Simulation summary

Ru₂Ni₅Ge₂Si₂ in P3m1 was studied in MACE-MPA-0 (machine-learned potential) (remark: without LO-TO splitting), where its highest phonon wavenumber at q = 0 (without LO–TO splitting) equals 366 1/cm.
PbSrTi₂O₆ in Amm2 was studied in MACE-MPA-0 (machine-learned potential) (remark: without LO-TO splitting), where its highest phonon wavenumber at q = 0 (without LO–TO splitting) equals 709 1/cm.
Within PET-OMat-S+D3(BJ) (machine-learned potential), Sc2AlN3 in I4/mmm (+2.4% biaxial strain in the (110) plane) (remark: without LO-TO splitting) is found to have a highest phonon wavenumber at q = 0 (without LO–TO splitting) of 683 1/cm.
Al₂S₃ in R-3 (in the unit cell of Cr₂S₃) was studied in GGA-PBE (remark: without LO-TO splitting), where its highest phonon wavenumber at q = 0 (without LO–TO splitting) equals 468 1/cm.
As3Sb in Pm was studied in PBE+D3(BJ) (remark: without LO-TO splitting), where its highest phonon wavenumber at q = 0 (without LO–TO splitting) equals 217 1/cm.
Nowotny–Juza LiZnAs was studied in PBEsol+D3 (remark: without LO-TO splitting), where its highest phonon wavenumber at q = 0 (without LO–TO splitting) equals 354 1/cm.
Within GGA-PBEsol, monoclinic NaOH in P21/m (remark: without LO-TO splitting) is found to have a highest phonon wavenumber at q = 0 (without LO–TO splitting) of 3673 1/cm.
NbMo₂ in P-3m1 (+4.5% shear, axes [1-100] and [0001]) was studied in PET-OMat-S (machine-learned potential) (remark: without LO-TO splitting), where its highest phonon wavenumber at q = 0 (without LO–TO splitting) equals 238 1/cm.
Within GGA-PBEsol, a sheet of MoSSe (+3% biaxial strain in its plane) (remark: without LO-TO splitting) is found to have a highest phonon wavenumber at q = 0 (without LO–TO splitting) of 429 1/cm.
Within EAM (force field), B11 TiCu (at p = 3 GPa) (remark: without LO-TO splitting) is found to have a highest phonon wavenumber at q = 0 (without LO–TO splitting) of 280 1/cm.
Zn5MnSe2Te4 in Cm was studied in MACE-MPA-0 (machine-learned potential) (remark: without LO-TO splitting), where its highest phonon wavenumber at q = 0 (without LO–TO splitting) equals 208 1/cm.
Within GGA-PBE, gamma-ZrH in P4₂/mmc (remark: without LO-TO splitting) is found to have a highest phonon wavenumber at q = 0 (without LO–TO splitting) of 1302 1/cm.
Ca₂O in R-3m (in the unit cell of Ca₂N) was studied in PBE+D3(BJ) (remark: without LO-TO splitting), where its highest phonon wavenumber at q = 0 (without LO–TO splitting) equals 250 1/cm.
Within GGA-PBEsol, a freestanding sheet of FeS (remark: without LO-TO splitting) is found to have a highest phonon wavenumber at q = 0 (without LO–TO splitting) of 423 1/cm.
Al5GaP6 in P31m (+1.6% biaxial strain in the (0001) plane) was studied in GFN1-xTB (tight binding) (remark: without LO-TO splitting), where its highest phonon wavenumber at q = 0 (without LO–TO splitting) equals 366 1/cm.
Al₃PAs₂ in Cmc2₁ was studied in GGA-PBEsol (remark: without LO-TO splitting), where its highest phonon wavenumber at q = 0 (without LO–TO splitting) equals 420 1/cm.
SnMoS4 in P-6m2 (-0.75% biaxial strain in the (0001) plane) was studied in PBE+D3(BJ) (remark: without LO-TO splitting), where its highest phonon wavenumber at q = 0 (without LO–TO splitting) equals 431 1/cm.
Pt₂PdRuGe₂Si₂ in Pm was studied in MACE-MPA-0 (machine-learned potential) (remark: without LO-TO splitting), where its highest phonon wavenumber at q = 0 (without LO–TO splitting) equals 349 1/cm.
Within PET-OMat-S (machine-learned potential), Ti₃MoCo₈ in R3m (remark: without LO-TO splitting) is found to have a highest phonon wavenumber at q = 0 (without LO–TO splitting) of 371 1/cm.
Within SevenNet-l3i5 (machine-learned potential), GeSi3 in P3m1 (at 2 GPa) (remark: without LO-TO splitting) is found to have a highest phonon wavenumber at q = 0 (without LO–TO splitting) of 434 1/cm. Experiment gives Si0.75Ge0.25 (diamond-type random alloy, Fd-3m) a highest zone-centre phonon of 502 cm⁻¹ (film, 300 K, Raman scattering).
corundum-type In2O3 in R-3c was studied in r2SCAN meta-GGA (remark: without LO-TO splitting), where its highest phonon wavenumber at q = 0 (without LO–TO splitting) equals 611 1/cm. Measurements on it find a highest zone-centre phonon of 590.3 cm⁻¹ (powder, room-temperature Raman scattering).
ZrSn₂Si₃O₁₂ in P1 was studied in SevenNet-l3i5+D3(BJ) (machine-learned potential) (remark: without LO-TO splitting), where its highest phonon wavenumber at q = 0 (without LO–TO splitting) equals 1065 1/cm.
InAlO₃ in R3c was studied in MACE-MPA-0 (machine-learned potential) (remark: without LO-TO splitting), where its highest phonon wavenumber at q = 0 (without LO–TO splitting) equals 650 1/cm.
Within MACE-MPA-0 (machine-learned potential), CsRbAgBiCl6 in F-43m (remark: without LO-TO splitting) is found to have a highest phonon wavenumber at q = 0 (without LO–TO splitting) of 263 1/cm.